tetragonal O2 Sn1 Zn1 (No. 115) by PBE+U -> volume 15 Å³ per atom
hexagonal Mo1 S4 W1 (No. 187), +2% isotropic strain within the (0001) plane by GFN1-xTB (tight binding) (remark: doubtful: it relaxed to a cell whose proportions differ from the given one's by over 8%) -> computed band gap 0.6 eV; vs measured: unstrained Mo1 S4 W1 (alloy, P63/mmc): band gap 1.4 eV (photoluminescence at ambient conditions)
orthorhombic lanthanum indate, under biaxial strain of +2% in the (001) plane, other dimensions fixed by PBE -> mean distance to the nearest neighbour 2.254 Å, shortest distance from In to its first shell of neighbours 2.204 Å, longest distance from In to its first shell of neighbours 2.265 Å
orthorhombic zinc germanium nitride (No. 46) by r2SCAN -> volume 13 Å³ per atom; vs measured: ZnGeN2 (Pna21): volume 11.40 Å³/atom (diffraction)
trigonal zirconium diselenide (No. 164) by PBE+D3(BJ) (remark: doubtful: the gap is so narrow that the bands may be crossed or inverted) -> computed band gap 0.0 eV; vs measured: band gap 1.12 eV (single crystal, optical absorption)
Ag2Cu2Al3 (I4mm), +1% biaxial strain in the (001) plane, other dimensions held by r2SCAN -> density of states within about 0.2 eV of the Fermi level 0.199 states/eV per atom, energy relative to the unstrained cell 2.090 meV/atom, mean in-plane stress, positive in tension 2.333 GPa
orthorhombic As3 In4 Sb1 (No. 38), -4.5% isotropic strain within the (001) plane by PBEsol -> energy relative to the unstrained cell 28.66 meV/atom, mean in-plane stress, positive in tension -3.577 GPa
GaAl4As5 (Imm2), +1% uniaxial strain along [001] by PBE -> volume 24 Å³ per atom
monoclinic Cd1 Mo2 O8 Zn1 (No. 3), +1.6% isotropic strain within the (100) plane by PBEsol -> electron effective mass 1.48 electron masses
tetragonal Co4 Dy1 Fe8 (No. 139) by PBE -> volume 13 Å³ per atom
trigonal Re4 S5 Se3 (No. 156) by optB88-vdW (remark: doubtful: it includes the strain energy of another functional's geometry) -> formation energy -0.3 eV per atom
AlB2-type ScB2 (P6/mmm) by PBE -> density of states within about 0.2 eV of the Fermi level 0.311 states/eV per atom, mean Fermi velocity 5.972 10⁵ m/s, Drude plasma energy (mean over directions) 5.547 eV, Drude plasma energy (in the basal plane) 5.670 eV, Drude plasma energy (along c) 5.291 eV, resistivity times mean free path, ρλ (mean over directions) 9.992 10⁻¹⁶ Ω m²
tetragonal Au1 O4 Re1 (No. 88) by PBE -> density 7.925 g/cm³, mean distance to the nearest neighbour 1.860 Å, lattice constant c 10.84 Å
monoclinic Co1 Mn1 Sb4 (No. 10) by MACE-MPA-0 (machine-learned potential) -> lowest optical phonon at the zone centre (negative if imaginary) 91.66 cm⁻¹
tetragonal Cu2 Mg1 (No. 139), uniaxial [100] strain of +1.5% by PBE+D3(BJ) (remark: doubtful) -> energy relative to the unstrained cell -0.477 meV/atom
Cd1 O6 Pb5, two-dimensional (2D) nanosheet by HSE06@PBE -> ionization energy 5.4 eV
FeCo2Pt (P2/m), +3.38% shear strain between [010] and [100] by revTPSS -> density of states within about 0.2 eV of the Fermi level 0.842 states/eV per atom, mean Fermi velocity 3.135 10⁵ m/s, spin polarisation near the Fermi level -61.98 %, largest spin moment on one atom 2.744 μB
monoclinic O8 Si3 Zr1 (No. 8) by SevenNet-l3i5 (machine-learned potential) -> formation energy -2.5 eV per atom
Ge3Si5 (Amm2), +1.5% biaxial strain in the (001) plane by CHGNet 0.3.0 (machine-learned potential) -> volume 22 Å³ per atom
cubic Co1 Rh1 (No. 227) by MACE-MPA-0 (machine-learned potential) -> volume 13 Å³ per atom
rhombohedral Li2 Nb1 O6 Ta1 (No. 148) by r2SCAN (remark: doubtful: it includes the strain energy of another functional's geometry) -> formation energy -2.9 eV per atom
cubic Ni1 Si1 Ti1 (No. 216), constrained to the VNiSi lattice by rev-vdW-DF2 -> magnetic moment 0.0 μB per atom
rhombohedral Bi1 O6 Sn2 Ta1 (No. 148) by MACE-MPA-0 (machine-learned potential) (remark: without LO-TO splitting) -> highest zone-center phonon 700 cm⁻¹
c-sodium thioantimonate, +2% uniaxial deformation along [111], cell otherwise fixed by PBEsol (remark: without LO-TO splitting) -> highest zone-center phonon 369 cm⁻¹